{"compound": "monoclinic Cu2GeS3", "system": "+1.5% equibiaxial strain in (010)", "method": "M06-SX", "calculated bandgap energy [eV]": 1.45, "measured": "unstrained Cu2GeS3 (Cc): band gap = 1.59 eV (exciton photoluminescence)"}
{"compound": "OsSbS", "space_group": "P2_1/c", "system": "in the FeSbS lattice", "method": "HSE06 hybrid DFT", "calculated bandgap energy [eV]": 2.14, "measured": "unstrained OsSbS (P21/c): band gap = 1.2 eV (thermal gap, from data above 700 K, resistivity vs temperature)"}
{"compound": "ZrNiCuAl", "space_group": "F-43m", "system": "+1.5% equibiaxial strain in (001)", "method": "HSE06 hybrid DFT", "calculated bandgap energy [eV]": 0.00}
{"compound": "1T-PdSe2", "space_group": "P-3m1", "system": "at 10 GPa", "method": "HSE12s", "calculated bandgap energy [eV]": 0.00, "measured": "PdSe2 (distorted pyrite-type orthorhombic, Pbca) at ambient pressure: band gap = 0.4 eV"}
{"compound": "ScAlN2", "space_group": "C2/m", "method": "DD-RSH-CAM", "calculated bandgap energy [eV]": 2.35}
{"compound": "MgZrN2", "space_group": "R-3m", "system": "-3% biaxial strain in the (0001) plane, other dimensions held", "method": "MGGAC", "calculated bandgap energy [eV]": 1.39}
{"compound": "B1 NbC", "system": "[111] axis strained uniaxially by +0.75%", "method": "HSE06 hybrid DFT", "calculated bandgap energy [eV]": 0.00, "measured": "unstrained NbC (NaCl type, Fm-3m): band gap = 0 eV (a metal, no gap)"}
{"compound": "AgScZr2", "space_group": "P4mm", "method": "DFT-LDA", "calculated bandgap energy [eV]": 0.00}
{"compound": "SrHg2In2", "space_group": "I4/mmm", "method": "HSE12s", "calculated bandgap energy [eV]": 0.00}
{"compound": "Cd2AgZn", "space_group": "P4mm", "method": "AM05", "calculated bandgap energy [eV]": 0.00}
{"compound": "LiNaNb2O6", "space_group": "Pmm2", "method": "TPSSh", "calculated bandgap energy [eV]": 2.85}
{"compound": "B2AsSb", "space_group": "R3m", "system": "[1-100] axis strained uniaxially by +3%", "method": "HSE12s", "calculated bandgap energy [eV]": 1.00}
{"compound": "Mg2ZnO3", "space_group": "Immm", "method": "DFT (PBEsol)", "calculated bandgap energy [eV]": 2.79}
{"compound": "HfNb3N4", "space_group": "Pmm2", "method": "HSE06 hybrid DFT", "calculated bandgap energy [eV]": 0.00}
{"compound": "RbLiTa2O6", "space_group": "Pmm2", "system": "in the KLiTa2O6 lattice", "method": "HSE06 hybrid DFT", "calculated bandgap energy [eV]": 3.64}
{"compound": "Rb2NaTeH", "space_group": "P4/mmm", "method": "HSE12s", "calculated bandgap energy [eV]": 1.81}
{"compound": "LiO8", "space_group": "C2", "system": "-1.6% equibiaxial strain in (001)", "method": "MS2", "calculated bandgap energy [eV]": 0.00}
{"compound": "CdZn3SeTe3", "space_group": "Amm2", "method": "DFT-LDA", "calculated bandgap energy [eV]": 0.85}
{"compound": "CdZnSi2SbP3", "space_group": "P1", "system": "pressurized to 4 GPa", "method": "GLLB-SC", "calculated bandgap energy [eV]": 1.65}
{"compound": "HPbSeCl", "space_group": "C2/m", "method": "DFT-LDA", "calculated bandgap energy [eV]": 1.58}
{"compound": "rock-salt CdS", "space_group": "Fm-3m", "method": "HSE06 hybrid DFT", "calculated bandgap energy [eV]": 1.21, "measured": "CdS (wurtzite, zincblende): band gap = 2.42 eV (300 K, direct)"}
{"compound": "SrCuNiP2", "space_group": "I-4m2", "method": "rSCAN", "calculated bandgap energy [eV]": 0.00}
{"compound": "MgGeSb2", "space_group": "I-42d", "method": "r2SCAN0", "calculated bandgap energy [eV]": 1.68}
{"compound": "HfTi3Zn2", "space_group": "P4mm", "system": "in the HfTi3Cu2 lattice", "method": "DFT-LDA", "calculated bandgap energy [eV]": 0.00}